DFT results

Q: What does a learned potential, on a structure that the potential relaxed and DFT didn't give for InRh$_2$Te [Pmn2$_1$]?
A: The V$_{MLIP}$ (MLIP-relaxed geometry, not DFT-relaxed) is 18.27 Å3/atom, the MLIP formation energy (MLIP-relaxed structure, no DFT relaxation) is -0.394 eV per atom and the MLIP energy above competing phases (MLIP-relaxed structure, no DFT relaxation) is 78 meV per atom.

Task: estimate the a learned potential, on a structure that the potential relaxed and DFT didn't result for Al$_3$PdFe$_2$ [P4/mmm].
Answer: V$_{MLIP}$ (MLIP-relaxed geometry, not DFT-relaxed) 12.42 Å3/atom, MLIP formation energy (MLIP-relaxed structure, no DFT relaxation) -0.495 eV per atom and MLIP energy above competing phases (MLIP-relaxed structure, no DFT relaxation) 11 meV per atom

Q: What does a learned potential, on a structure that the potential relaxed and DFT didn't give for BiNbO4 [Pmmn]?
A: The V$_{MLIP}$ (MLIP-relaxed geometry, not DFT-relaxed) is 14.53 Å3/atom, the MLIP formation energy (MLIP-relaxed structure, no DFT relaxation) is -2.143 eV per atom and the MLIP energy above competing phases (MLIP-relaxed structure, no DFT relaxation) is 97 meV per atom.
Measurements on BiNbO4 (P-1) find a volume of 13.55 Å³/atom (diffraction).

Task: estimate the a learned potential, on a structure that the potential relaxed and DFT didn't result for Mg$_4$H$_2$Si$_2$O$_9$ [Imm2].
Answer: V$_{MLIP}$ (MLIP-relaxed geometry, not DFT-relaxed) 13.55 Å3/atom, MLIP formation energy (MLIP-relaxed structure, no DFT relaxation) -2.802 eV per atom and MLIP energy above competing phases (MLIP-relaxed structure, no DFT relaxation) 72 meV per atom

Q: What does a learned potential, on a structure that the potential relaxed and DFT didn't give for copper monoxide [P4/mbm]?
A: The V$_{MLIP}$ (MLIP-relaxed geometry, not DFT-relaxed) is 10.06 Å3/atom, the MLIP formation energy (MLIP-relaxed structure, no DFT relaxation) is -0.706 eV per atom and the MLIP energy above competing phases (MLIP-relaxed structure, no DFT relaxation) is 57 meV per atom.
As measured, CuO (C2/c) has a volume of 10.13 Å³/atom (diffraction). As measured, CuO (tenorite, C2/c) has a formation enthalpy of -157.3 kJ/mol (298 K).

Q: What does a learned potential, on a structure that the potential relaxed and DFT didn't give for Co$_2$Te$_3$ [P3m1]?
A: The V$_{MLIP}$ (MLIP-relaxed geometry, not DFT-relaxed) is 22.67 Å3/atom, the MLIP formation energy (MLIP-relaxed structure, no DFT relaxation) is -0.085 eV per atom and the MLIP energy above competing phases (MLIP-relaxed structure, no DFT relaxation) is 157 meV per atom.

Q: What does a learned potential, on a structure that the potential relaxed and DFT didn't give for Ni$_2$VAs [P6$_3$/mmc]?
A: The V$_{MLIP}$ (MLIP-relaxed geometry, not DFT-relaxed) is 12.50 Å3/atom, the MLIP formation energy (MLIP-relaxed structure, no DFT relaxation) is -0.240 eV per atom and the MLIP energy above competing phases (MLIP-relaxed structure, no DFT relaxation) is 166 meV per atom.

Q: What does a learned potential, on a structure that the potential relaxed and DFT didn't give for Cu$_3$Co$_2$ [P4$_1$32]?
A: The V$_{MLIP}$ (MLIP-relaxed geometry, not DFT-relaxed) is 11.58 Å3/atom, the MLIP formation energy (MLIP-relaxed structure, no DFT relaxation) is 0.132 eV per atom and the MLIP energy above competing phases (MLIP-relaxed structure, no DFT relaxation) is 132 meV per atom.

Task: estimate the a learned potential, on a structure that the potential relaxed and DFT didn't result for LiBeGe$_{14}$Bi [F-43m].
Answer: V$_{MLIP}$ (MLIP-relaxed geometry, not DFT-relaxed) 21.86 Å3/atom, MLIP formation energy (MLIP-relaxed structure, no DFT relaxation) 0.040 eV per atom and MLIP energy above competing phases (MLIP-relaxed structure, no DFT relaxation) 91 meV per atom

Task: estimate the a learned potential, on a structure that the potential relaxed and DFT didn't result for AlGaPt$_4$K$_2$ [I-4].
Answer: V$_{MLIP}$ (MLIP-relaxed geometry, not DFT-relaxed) 20.49 Å3/atom, MLIP formation energy (MLIP-relaxed structure, no DFT relaxation) 0.109 eV per atom and MLIP energy above competing phases (MLIP-relaxed structure, no DFT relaxation) 646 meV per atom

Q: What does a learned potential, on a structure that the potential relaxed and DFT didn't give for Cd$_4$CuO$_5$ [Imm2]?
A: The V$_{MLIP}$ (MLIP-relaxed geometry, not DFT-relaxed) is 12.44 Å3/atom, the MLIP formation energy (MLIP-relaxed structure, no DFT relaxation) is -1.135 eV per atom and the MLIP energy above competing phases (MLIP-relaxed structure, no DFT relaxation) is 64 meV per atom.

Q: What does a learned potential, on a structure that the potential relaxed and DFT didn't give for AlCaBC$_2$ [I-4m2]?
A: The V$_{MLIP}$ (MLIP-relaxed geometry, not DFT-relaxed) is 12.73 Å3/atom, the MLIP formation energy (MLIP-relaxed structure, no DFT relaxation) is -0.064 eV per atom and the MLIP energy above competing phases (MLIP-relaxed structure, no DFT relaxation) is 332 meV per atom.

Q: What does a learned potential, on a structure that the potential relaxed and DFT didn't give for BeV$_2$Ti$_3$ [P-3m1]?
A: The V$_{MLIP}$ (MLIP-relaxed geometry, not DFT-relaxed) is 14.77 Å3/atom, the MLIP formation energy (MLIP-relaxed structure, no DFT relaxation) is 0.108 eV per atom and the MLIP energy above competing phases (MLIP-relaxed structure, no DFT relaxation) is 161 meV per atom.

Q: What does a learned potential, on a structure that the potential relaxed and DFT didn't give for ScNi$_2$S$_4$ [Imma]?
A: The V$_{MLIP}$ (MLIP-relaxed geometry, not DFT-relaxed) is 17.42 Å3/atom, the MLIP formation energy (MLIP-relaxed structure, no DFT relaxation) is -0.920 eV per atom and the MLIP energy above competing phases (MLIP-relaxed structure, no DFT relaxation) is 159 meV per atom.

Task: estimate the a learned potential, on a structure that the potential relaxed and DFT didn't result for Ta2Ni4OsIr2Se [Immm].
Answer: V$_{MLIP}$ (MLIP-relaxed geometry, not DFT-relaxed) 14.45 Å3/atom, MLIP formation energy (MLIP-relaxed structure, no DFT relaxation) -0.403 eV per atom and MLIP energy above competing phases (MLIP-relaxed structure, no DFT relaxation) 60 meV per atom

Q: What does a learned potential, on a structure that the potential relaxed and DFT didn't give for Au6AlSi [P-3]?
A: The V$_{MLIP}$ (MLIP-relaxed geometry, not DFT-relaxed) is 16.74 Å3/atom, the MLIP formation energy (MLIP-relaxed structure, no DFT relaxation) is -0.066 eV per atom and the MLIP energy above competing phases (MLIP-relaxed structure, no DFT relaxation) is 61 meV per atom.

Task: estimate the a learned potential, on a structure that the potential relaxed and DFT didn't result for Be$_8$Mn$_4$Sc [I4/mmm].
Answer: V$_{MLIP}$ (MLIP-relaxed geometry, not DFT-relaxed) 9.88 Å3/atom, MLIP formation energy (MLIP-relaxed structure, no DFT relaxation) -0.158 eV per atom and MLIP energy above competing phases (MLIP-relaxed structure, no DFT relaxation) 50 meV per atom

Q: What does a learned potential, on a structure that the potential relaxed and DFT didn't give for BiInO3 [Cmc21]?
A: The V$_{MLIP}$ (MLIP-relaxed geometry, not DFT-relaxed) is 13.66 Å3/atom, the MLIP formation energy (MLIP-relaxed structure, no DFT relaxation) is -1.491 eV per atom and the MLIP energy above competing phases (MLIP-relaxed structure, no DFT relaxation) is 60 meV per atom.
When BiInO3 (Pna21) is measured, the volume is 13.99 Å³/atom (diffraction).